DFT results

hexagonal BaPd₃Zn₂ [P6/mmm]
functional: r²SCAN
electron-phonon coupling parameter λ_ep: 0.22
percentage of the electron-phonon coupling constant λ from the three lowest branches: 32 %
superconducting critical temperature T_c: 0.00 K
anisotropic T_c: 0.00 K
electronic specific heat coefficient γ including electron-phonon enhancement: 5.0 mJ/(K² mol of formula units)
N(E_F) for both spins: 0.29 per eV per atom

L12 yttrium trialuminide [Pm-3m], valence-band holes
functional: r2SCAN+SOC
remark: The undoped crystal's own electrons and holes change the coefficient by 10 μV/K or more up to 10²¹ per cm³ at 300 K, up to 10²¹ at 600 K and up to 10²¹ at 900 K, and the second set's often at heavier doping and lower temperature too. Those values, of which some even have their sign reversed, hang on the overlap, and on giving electrons and holes the same relaxation time. r2SCAN can close a real gap. HSE06 gives these bands no gap
absolute Seebeck coefficient S(T = 300 K) at doping level N = 1e+18 cm⁻³: 0 μV/K
absolute Seebeck coefficient S(T = 300 K) at doping level N = 1e+19 cm⁻³: 0 μV/K
absolute Seebeck coefficient S(T = 300 K) at doping level N = 1e+20 cm⁻³: 0 μV/K
absolute Seebeck coefficient S(T = 300 K) at doping level N = 1e+21 cm⁻³: 0 μV/K

cubic NaNiH₃ [Pm-3m]
functional: r²SCAN
V/N: 7.8 Å^3/atom

orthorhombic MgMnSnO₄ [Imma], at a temperature of 300 K
functional: r2SCAN+U
median MFP of heat-carrying phonons: 140 nm
median phonon group velocity (heat-carrying modes): 3.7 km/s
median phonon scattering time for heat-carrying modes: 37 ps

CdGaAsS [R3m]
functional: r²SCAN
11 component of the elastic stiffness tensor in Voigt notation: 111 GPa
12 component of the elastic stiffness tensor in Voigt notation: 41.7 GPa
13 component of the elastic stiffness tensor in Voigt notation: 38.8 GPa
33 component of the elastic stiffness tensor in Voigt notation: 132 GPa
44 component of the elastic stiffness tensor in Voigt notation: 25.5 GPa
14 component of the elastic stiffness tensor in Voigt notation: -9.6 GPa

rhombohedral Nd(HCO₂)₃ (neodymium formate) [R3m]
functional: r²SCAN
maximum e_33 over all directions: 0.36 C m⁻²
maximum longitudinal piezoelectric coefficient d_33*: 5.7 pC/N
max. shear d coefficient: 11.0 pC/N
absolute value of the hydrostatic piezoelectric charge coefficient: 2.4 pC/N
longitudinal g_max: 89.3 mV m/N
largest electromechanical coupling k_t²: 2.0 %

monoclinic Sr₂InHfO₆ [P2₁/c]
functional: r²SCAN
phonon band center: 265 cm⁻¹
first-moment Debye temperature: 509 K
largest phonon band gap: 58 cm⁻¹
vibrational zero-point energy: 49.3 meV/atom
specific heat at constant volume at 298 K: 0.375 kJ/(kg K)

Ag2In2TeS3 [C2], electrons
functional: r2SCAN+SOC
remark: The undoped crystal's own electrons and holes change the coefficient by 10 μV/K or more up to 10¹⁸ per cm³ at 900 K, and the second set's often at heavier doping and lower temperature too. Those values hang on the gap, and on giving electrons and holes the same relaxation time. r2SCAN usually makes a gap too narrow. HSE06 gives these bands a gap of 1.29 eV
absolute Seebeck coefficient S(T = 900 K) at doping level N = 1e+18 cm⁻³: -357 μV/K
absolute Seebeck coefficient S(T = 900 K) at doping level N = 1e+19 cm⁻³: -195 μV/K
absolute Seebeck coefficient S(T = 900 K) at doping level N = 1e+20 cm⁻³: -73 μV/K

tetragonal Zn₃BeTe₄ [I-42m], valence-band holes
functional: HSE06+SOC
absolute Seebeck coefficient S(T = 300 K) at doping level N = 1e+18 cm⁻³: 448 μV/K
absolute Seebeck coefficient S(T = 300 K) at doping level N = 1e+19 cm⁻³: 256 μV/K
absolute Seebeck coefficient S(T = 300 K) at doping level N = 1e+20 cm⁻³: 97 μV/K
absolute Seebeck coefficient S(T = 300 K) at doping level N = 1e+21 cm⁻³: 28 μV/K

tetragonal LuB₂C₂ [P4/mbm]
functional: r²SCAN
V/N: 9.7 Å^3/atom
lab value: volume 9.76 Å³/atom (diffraction)

Rb2ZnP2Se6 [P-1]
functional: r2SCAN+rVV10 and r2SCAN
frequency of the strongest IR mode: 435 cm⁻¹
highest infrared intensity among the vibrational modes: 362 km/mol
IR intensity summed over all modes: 1431 km/mol
highest polar longitudinal optical phonon frequency: 496 cm⁻¹

rhombohedral Cu₆Zn₃As₄S₁₂ [R3]
functional: r²SCAN
hole polaron binding energy (Fröhlich model): 12 meV
Fröhlich binding energy for electrons: 12 meV

Cs2TlVF6 [R-3m]
functional: r2SCAN+U
formation energy from the elements: -2.95 eV atom⁻¹

monoclinic CdZnSe₂ [Cm]
functional: r2SCAN+rVV10 and r2SCAN
remark: signs depend on the cell's orientation
piezoelectric coefficient d31: 0.8 pC/N
piezoelectric coefficient d32: -2.0 pC/N
piezoelectric coefficient d33: 1.0 pC/N
piezoelectric coefficient d35: -3.7 pC/N

LuBiO2 [R-3m], holes
functional: r2SCAN+SOC
remark: The undoped crystal's own electrons and holes change the coefficient by 10 μV/K or more up to 10²¹ per cm³ at 300 K, up to 10²¹ at 600 K and up to 10²¹ at 900 K, and the second set's often at heavier doping and lower temperature too. Those values, of which some even have their sign reversed, hang on the overlap, and on giving electrons and holes the same relaxation time. r2SCAN can close a real gap. HSE06 gives these bands no gap
absolute Seebeck coefficient S(T = 600 K) at doping level N = 1e+18 cm⁻³: -2 μV/K
absolute Seebeck coefficient S(T = 600 K) at doping level N = 1e+19 cm⁻³: -2 μV/K
absolute Seebeck coefficient S(T = 600 K) at doping level N = 1e+20 cm⁻³: -2 μV/K
absolute Seebeck coefficient S(T = 600 K) at doping level N = 1e+21 cm⁻³: -2 μV/K

triclinic BaGa₂GeSe₆ (BGGSe) [P1]
functional: r2SCAN and r2SCAN+rVV10
highest polar longitudinal optical phonon frequency: 302 cm⁻¹